Crystal	Space group	Case	Theory	Remark	Calculated smallest direct gap [eV]	experimental value
In2Ga6Se5S3	P3m1	at 0.5 GPa	HSE06@PBE	-	1.467	-
BiGe2SbS5	-	sheet, +0.75% biaxial strain in its plane	HSEsol	-	1.097	-
CuGaSSe	Cc	at 8 GPa	r2SCANh	-	2.083	CuGaSSe (I-42d) at ambient pressure: optical gap = 1.92 eV (temperature not clearly stated, probably 77 K, absorption)
SnGeO2	P4/nmm, no. 129	-1.5% biaxial strain in the (001) plane	LDA	-	1.971	-
Zn2SSe	R3m	-	PBE	-	1.531	-
Mo4S5SeTe2	Cm, no. 8	-0.75% biaxial strain in the (100) plane	SCAN	-	0.821	-
ZnMgO2	P3m1, no. 156	-	PBE	-	1.717	ZnMgO2 (alloy, P63mc): band gap = 4.5 eV (film)
K2Hg3Ge2S8	C2	+1.5% uniaxial strain along [100]	PBEsol	-	2.009	-
rock-salt ScN	Fm-3m, no. 225	-	HSE06	-	1.986	smallest direct gap = 2.1 eV (rock-salt)
TaIrS4	Pmn21	+0.8% biaxial strain in the (001) plane	HSE06@PBE	doubtful: the step to a band edge, which was taken from another method's bands, may not hold here	1.161	-
2H-CuScO2	-	-2.4% biaxial strain in the (10-10) plane	B3LYP	-	4.128	unstrained CuScO2 (3-layer polytype, R-3m): optical gap = 3.88 eV (powder, UV-vis absorption spectra)
W3MoS8	Pmm2	-	HSE06@PBE	-	1.965	Mo0.25W0.75S2 (alloy, P63/mmc): optical gap = 1.9 eV (1 layer, reflectance contrast at room temperature)
Mg3ZnO4	P3m1	-	GW (G0W0 from PBEsol)	-	3.924	-
Cd2PbS2Se	P3m1, no. 156	-	HSE06	-	2.022	-
Cd3ZnS4	P-43m	-0.5% biaxial strain in the (001) plane	HSE06@PBE	-	2.316	-
Ga4Se3S	P3m1, no. 156	-1.2% biaxial strain in the (0001) plane	GLLB-SC	-	2.091	-
anatase (TiO2)	-	-	HSE03	-	3.716	smallest direct gap = 3.5 eV (anatase)
TaBiSr2O6	Amm2, no. 38	+4.5% shear strain between [001] and [100]	PBE	-	1.805	-
WMoTe4	P-3m1, no. 164	-	r2SCAN+rVV10	-	1.021	-
MoWSe4	-	2D sheet, +3% biaxial strain in its plane	GFN1-xTB (tight binding)	-	1.293	-
CdHgSe2	P3m1, no. 156	-	PBE+D3	doubtful: the gap is so narrow that the bands may be crossed or inverted	0.088	-
In2GaAlAs4	Cm	-	r2SCAN+D3(BJ)	-	0.709	-
AlB3P4	P-43m, no. 215	+1.5% uniaxial strain along [111], other dimensions held	B3PW91	-	2.202	-
SbY3O6	R3, no. 146	-	PBEsol	-	2.990	-